Computed values

formula; symmetry; system; method; remark; result; experiment
Pt₂SeTe₃; C2/m, No. 12; -; r2SCAN; -; calculated E_g 0.00 eV; -
PdNiGeSi; Pmm2; -; PBEsol; -; volume per atom 13.5 Å³ per atom; -
NiCo₂Cu; P4/mmm, No. 123; -; LAK; doubtful: it includes the strain energy of another functional's geometry; ΔH_f 0.13 eV per atom; -
β-silicon carbide; -; -; LAK; doubtful: it includes the strain energy of another functional's geometry; relative energy vs. the R3m polymorph -0.05 meV atom⁻¹; -
InAuH₄; Cmmm, No. 65; at 4.5 GPa; optB88-vdW; doubtful: the k-mesh, or the interpolation on it, may be too coarse; average DOS within approximately ±0.2 eV of the Fermi level 0.121 states/eV per atom; -
GaScN₂; R3̄m, No. 166; -; PET-OMAD-S (machine-learned potential); -; stiffness matrix element C44 77.63 GPa; -
diruthenium phosphide (Ru₂P); Pnma, No. 62; biaxial ε_∥ = -0.5%, (001) plane; PBEsol; -; volume per atom 12.9 Å³ per atom; unstrained Ru2P (Pnma): volume 13.09 Å³/atom (diffraction)
BaFe2PbO6; P4/mmm; -; revPBE; doubtful: it includes the strain energy of another functional's geometry; ΔH_f -1.28 eV per atom; -